Computed values

| compound | space group | system | experimental value | functional | remark | result |
|---|---|---|---|---|---|---|
| Er₂Pt₉Ga₃ | C2/c | (001) facet | - | DFT (r2SCAN) | - | surface energy 1.55 J/m2 |
| BiTcO₅ | P-1 | - | - | DFT (r2SCAN) | - | rigidity modulus 13 GPa; Young's modulus of elasticity 31 GPa |
| Nb₂FeNiSi₂ | Pmc2₁ | (102) facet | - | DFT (r2SCAN) | - | surface energy 2.32 J/m2 |
| rhombohedral CaC₆ | - | - | - | r²SCAN+rVV10 | - | magnetization M 0.00 μ_B/atom |
| Cu2Ni3Mo2O10 | R-3m | - | - | r²SCAN+U | - | compression modulus 88 GPa |
| Ca₃Si₂Se₆ | C2/m | - | - | DFT (r2SCAN) | - | E_form -1.47 eV/atom |
| AgMgGe₂₂O₄₆ | P-1 | - | - | DFT (r2SCAN) | - | E_form -1.75 eV/atom |
| Pd₅Be₄Se | I4/mmm | - | - | DFT (PBEsol) | - | E_form -0.55 eV/atom |
| MgHgSn2P2 | P-3m1 | - | - | r²SCAN+rVV10 | - | calculated band gap 0.00 eV |
| CdGeN₂ | I-42d | - | - | DFT (r2SCAN) | - | compression modulus 163 GPa |
| TeO₃ | Fd-3m | - | TeO3 (VF3-type rhombohedral (phase I, beta-TeO3), R-3c): band gap 3.25 eV (powder) | hybrid DFT (HSE06) | - | calculated band gap 2.21 eV |
| LiAl7As6Se2 | Pmc21 | - | - | G0W0@r²SCAN (with r²SCAN's spin-orbit coupling added) | - | minimum vertical band gap from one-shot GW with spin-orbit coupling 2.95 eV; calculated G0W0+SOC direct–fundamental gap difference 0.07 eV |
| Be₂AsBr | I-42d | germanium incorporated on the arsenic sublattice (GeAs) | - | the study of a defect (r²SCAN+rVV10, against HSE06's band edges, with one trapped carrier's self-interaction removed) | - | ΔHf of the defect at EF = E_VBM + Eg/2 in its most favorable growth limit 2.33 eV |
| InAlF₆ | Fm-3m | - | - | hybrid DFT (HSE06) | - | calculated band gap 7.53 eV |
| Cs₂NH₂ | C2 | - | - | r²SCAN+rVV10 | - | compression modulus 4 GPa |
| ThZrBi | P4/nmm | (113) facet | - | r²SCAN+rVV10 | - | E_vac − EF 3.33 eV |
| ScSiTe | P4/nmm | - | - | DFT (r2SCAN) | - | magnetization M 0.00 μ_B/atom |
| Zr2Ta3Hg2C4 | P-3m1 | (0001) surface | - | DFT (PBEsol) | - | surface energy 0.93 J/m2 |
| Zr₃Ru₁₂AlC₄ | P4/mmm | (001) facet | - | DFT (r2SCAN) | on the ZrRu2Al side of (001), next to Ru and Zr | kinetic barrier to dissociative adsorption of N₂ gas with the r2SCAN meta-GGA 0.36 eV; r²SCAN barrier height ΔE‡ for dissociating adsorbed N₂ 2.03 eV; energy of the N₂ dissociation transition state with the r2SCAN functional 0.36 eV; dissociative chemisorption energy of N₂ with fragments on neighbouring sites at the r²SCAN level -0.54 eV |
| YCuAs2 | P4/nmm | (102) surface | - | RPBE | - | RPBE ΔE_ads(*H) -0.12 eV |
| Zn₄In₃GaAs₄Te₄ | P1 | - | - | hybrid DFT (HSE06) | - | calculated band gap 1.32 eV |
| Ta₆CN₂ | P-31m | - | - | DFT (PBEsol) | - | compression modulus 298 GPa |
| Cs₄Li₃AlAs₂Te₂ | Pccm | (010) facet | - | band alignment in G0W0 (on r²SCAN's bands) | - | IP (G0W0) 2.61 eV; electron affinity χ of the lowest-energy surface from G_0W_0 -0.24 eV |
| Tl₂Ca₂HfTa₂O₁₀ | P2₁/c | - | - | DFT (r2SCAN) | - | calculated direct gap Eg^dir 3.54 eV |
| Ca₂ZnTiO₅ | Ima2 | - | - | DFT (r2SCAN) | - | magnetization M 0.00 μ_B/atom |
| MgBeTe₂ | Pna2₁ | carriers: holes | - | hybrid DFT (HSE06) | - | minimum effective mass of holes over all directions at the HSE06 level 0.42 m_0; largest eigenvalue of the HSE06 hole effective mass tensor 1.01 m_0; assured valence-band density of states effective mass at the HSE06 level 0.59 m_0; valence-band Nv*K* at the HSE06 level 0.9; assured hole Fermi surface complexity factor (HSE06) 0.9; HSE06 minimum direct VB1–VB2 splitting near the VBM 0.03 eV |
| Lu₂S₃ | Pbcn | - | Lu2S3 (corundum, R-3c): density 6.26 g/cm³ | r²SCAN+rVV10 | - | density 6.56 g/cc; cohesive energy Ec 5.98 eV/atom |
| Si9O17 | P31 | - | - | DFT (r2SCAN) | - | smallest energy separation to the next band among states near the valence band maximum 2.68 eV; effective hole mass mh* along the direction of smallest mass 0.58 m_0; energy separation between the VBM and the opposite-spin valence band edge 0.00 eV; energy separation to the next band at the valence band maximum 2.82 eV |
| Cs₂InAlF₆ | Fm-3m | - | - | DFT (r2SCAN) | - | STH level depth 3.91 eV; STH binding energy 1.88 eV |
| LaPd4B | Pnma | - | - | DFT (r2SCAN) | - | calculated band gap 0.00 eV |
| LiLa3SiS7 | P63 | - | - | hybrid DFT (HSE06) | - | calculated band gap 2.77 eV |
| Nb₆AgBi | Pm-3 | (100) facet | - | DFT (r2SCAN) | on the Nb side of (100), next to Nb | dissociative chemisorption energy of H₂O with fragments on neighbouring sites at the r²SCAN level -2.46 eV |